DFT results

Hf₃C₂N (C2/m, monoclinic), hafnium-site niobium (site 1 of 2), sublattice concentration 1/15 / PBEsol / a-axis lattice constant 5.579 angstrom / b lattice parameter 9.682 angstrom / cell parameter along the c axis 3.228 angstrom / avg. dopant–NN distance (6 neighbors) 2.266 angstrom / lattice volume change on a per-atom basis -0.657 %
Ga₂InScO₆ (R3, rhombohedral), gallium-site zinc (site 2 of 2), 12.5% Zn substitution / PBEsol / a-axis lattice constant 5.216 angstrom / cell parameter along the c axis 13.94 angstrom / avg. dopant–NN distance (6 neighbors) 2.088 angstrom / lattice volume change on a per-atom basis 0.531 %
Pt₂La₂O₇ (Fd3̄m, cubic), lanthanum-site scandium, sublattice concentration 1/8 / PBEsol / a-axis lattice constant 10.40 angstrom / avg. dopant–NN distance (8 neighbors) 2.322 angstrom / lattice volume change on a per-atom basis -2.264 %
hexagonal CuS / PBEsol / a-axis lattice constant 3.743 angstrom / cell parameter along the c axis 16.18 angstrom [experiment: a = 3.792, c = 16.34 Å (covellite)]
Cu₄KS₃ (P4/mmm, tetragonal), sulfur-site iodine (4-fold site), sublattice concentration 1/12 / r²SCAN / a-axis lattice constant 3.899 angstrom / cell parameter along the c axis 9.502 angstrom / avg. dopant–NN distance (4 neighbors) 2.927 angstrom / lattice volume change on a per-atom basis 4.507 %
MgZn2O3 (I-4m2), La substituting for Mg, 1 in 5 / PBEsol / a-axis lattice constant 3.309 angstrom / avg. dopant–NN distance (4 neighbors) 2.263 angstrom / lattice volume change on a per-atom basis 4.934 %
YGaAlN3 (Cm) / LDA / a-axis lattice constant 5.771 angstrom / b lattice parameter 10.10 angstrom / cell parameter along the c axis 5.125 angstrom
2H-SnS2 (P-3m1), Ga substituting for Sn, under +1.6% of biaxial strain in the (0001) plane, 11.1% Ga / PBE+D3(BJ) / a-axis lattice constant 3.728 angstrom / cell parameter along the c axis 5.497 angstrom / avg. dopant–NN distance (6 neighbors) 2.519 angstrom / lattice volume change on a per-atom basis -3.816 %
Mn2AlB2 MAB phase (Cmmm) / PBEsol / a-axis lattice constant 2.876 angstrom / b lattice parameter 11.02 angstrom / cell parameter along the c axis 2.804 angstrom / theoretical density 5.922 g/cm3 / mean distance to the closest neighbouring atom 1.996 angstrom / minimum distance between any two atoms 1.739 angstrom [experiment: a = 2.92, b = 11.08, c = 2.89 Å (diffraction, on the paper's own axes)]
sulvanite-type TaCu₃S₄ (P4̄3m, cubic), sulfur-site chlorine, 12.5% Cl substitution / PBEsol / a-axis lattice constant 5.449 angstrom / avg. dopant–NN distance (4 neighbors) 2.762 angstrom / lattice volume change on a per-atom basis 0.677 %
Sn₂TiKO₆ (Amm2, orthorhombic) / PBEsol / a-axis lattice constant 7.286 angstrom / b lattice parameter 5.834 angstrom / cell parameter along the c axis 9.106 angstrom / theoretical density 3.607 g/cm3 / mean distance to the closest neighbouring atom 2.004 angstrom / average distance from Sn to its 4 nearest neighbors 2.016 angstrom
Al₈Co₃Ir₅ (Amm2, orthorhombic) / LDA / a-axis lattice constant 2.928 angstrom / b lattice parameter 5.841 angstrom / cell parameter along the c axis 23.23 angstrom
ScAlN2 (P3m1), P substituting for N (next to 3 Al and 1 Sc), 1 in 18 / PBE / a-axis lattice constant 3.378 angstrom / cell parameter along the c axis 5.257 angstrom / avg. dopant–NN distance (4 neighbors) 2.383 angstrom / lattice volume change on a per-atom basis 3.513 %
eta-Sn₄Au (Ccce, orthorhombic) / PBEsol / a-axis lattice constant 6.490 angstrom / b lattice parameter 11.76 angstrom / cell parameter along the c axis 6.523 angstrom / theoretical density 8.959 g/cm3 / mean distance to the closest neighbouring atom 2.861 angstrom / minimum distance between any two atoms 2.861 angstrom [experiment: a = 6.547, b = 11.757, c = 6.496 Å (X-ray diffraction, on the paper's own axes); Sn4Au (Aea2): density 8.931 g/cm³ (297.8 K, specific gravity of alloy at this composition)]
delafossite CoPdO₂ / PBEsol / a-axis lattice constant 2.813 angstrom / cell parameter along the c axis 17.63 angstrom / theoretical density 8.133 g/cm3 / mean distance to the closest neighbouring atom 1.909 angstrom / minimum distance between any two atoms 1.885 angstrom [experiment: a = 2.83, c = 17.73 Å (3R delafossite, 300 K)]
SrHfZn4Sb4 (P2/m) / PBEsol / a-axis lattice constant 6.766 angstrom / b lattice parameter 4.774 angstrom / cell parameter along the c axis 7.153 angstrom / theoretical density 7.296 g/cm3 / mean distance to the closest neighbouring atom 2.765 angstrom / interaxial angle β in the conventional cell 91.93 °
CdCN₂ (C2/m, monoclinic) / PBEsol / a-axis lattice constant 6.123 angstrom / b lattice parameter 3.535 angstrom / cell parameter along the c axis 5.258 angstrom / theoretical density 4.827 g/cm3 / mean distance to the closest neighbouring atom 1.517 angstrom / average distance from Cd to its 6 nearest neighbors 2.361 angstrom
β-Ir₂CeSi₂ / LDA / a-axis lattice constant 4.099 angstrom / cell parameter along the c axis 9.765 angstrom
YSc3O6 (R3) / PBEsol / a-axis lattice constant 5.480 angstrom / cell parameter along the c axis 14.44 angstrom
SnAg₄Li₂Ge (R3̄m, rhombohedral) / PBEsol / a-axis lattice constant 4.547 angstrom / cell parameter along the c axis 22.31 angstrom
Zn₂BeSSe₂ (P3m1, trigonal) / r²SCAN / a-axis lattice constant 3.825 angstrom / cell parameter along the c axis 9.441 angstrom / theoretical density 4.577 g/cm3 / mean distance to the closest neighbouring atom 2.308 angstrom / minimum distance between any two atoms 2.218 angstrom
Ga₂InP₃ (I4̄m2, tetragonal) / PBEsol / a-axis lattice constant 3.941 angstrom / cell parameter along the c axis 16.82 angstrom
VInP₂Br₂ (P6̄m2, hexagonal) / PBE+D3(BJ) / a-axis lattice constant 3.670 angstrom / cell parameter along the c axis 11.75 angstrom
SbSeI (P2₁/c, monoclinic), selenium-site arsenic, sublattice concentration 1/12 / rev-vdW-DF2 / a-axis lattice constant 4.134 angstrom / b lattice parameter 10.47 angstrom / cell parameter along the c axis 8.762 angstrom / avg. dopant–NN distance (3 neighbors) 2.745 angstrom / lattice volume change on a per-atom basis -0.219 %
CaFeP2O7 (P-1), As substituting for P (site 1 of 2), 1 in 8 / PBEsol / a-axis lattice constant 6.466 angstrom / b lattice parameter 6.504 angstrom / cell parameter along the c axis 6.600 angstrom / avg. dopant–NN distance (4 neighbors) 1.701 angstrom / lattice volume change on a per-atom basis 1.185 %
Mg₃S₂Se (P3m1, trigonal), sulfur-site phosphorus (site 2 of 2), sublattice concentration 1/8 / r²SCAN / a-axis lattice constant 4.064 angstrom / cell parameter along the c axis 10.06 angstrom / avg. dopant–NN distance (4 neighbors) 2.540 angstrom / lattice volume change on a per-atom basis 1.069 %
ordered Sn₁.₅Ge₁.₅N₄ (R3, rhombohedral), nitrogen-site oxygen (next to 3 Sn), sublattice concentration 1/16 / PBEsol / a-axis lattice constant 10.10 angstrom / cell parameter along the c axis 6.286 angstrom / avg. dopant–NN distance (3 neighbors) 2.040 angstrom / lattice volume change on a per-atom basis 1.518 %
Sc3In2N5 (C2/m), Ti substituting for Sc (site 1 of 2), 1 in 9 / PBEsol / a-axis lattice constant 10.59 angstrom / b lattice parameter 3.210 angstrom / cell parameter along the c axis 7.837 angstrom / avg. dopant–NN distance (6 neighbors) 2.164 angstrom / lattice volume change on a per-atom basis -0.969 %
Mo₂W₂SeTe₇ (Pm, monoclinic) / PBE+D3(BJ) / a-axis lattice constant 6.275 angstrom / b lattice parameter 3.447 angstrom / cell parameter along the c axis 13.43 angstrom
NiPd₂IrSi₂ (P3m1, trigonal) / PBEsol / a-axis lattice constant 3.974 angstrom / cell parameter along the c axis 6.032 angstrom / theoretical density 10.47 g/cm3 / mean distance to the closest neighbouring atom 2.391 angstrom / minimum distance between any two atoms 2.321 angstrom
SnSi₅ (Fmm2, orthorhombic) / PBEsol / a-axis lattice constant 3.958 angstrom / b lattice parameter 9.544 angstrom / cell parameter along the c axis 29.71 angstrom
GeSi2N4 (Cc), Cr substituting for Ge, 1 in 4 / PBEsol / a-axis lattice constant 6.529 angstrom / b lattice parameter 9.351 angstrom / cell parameter along the c axis 5.682 angstrom / avg. dopant–NN distance (4 neighbors) 1.832 angstrom / lattice volume change on a per-atom basis 0.162 %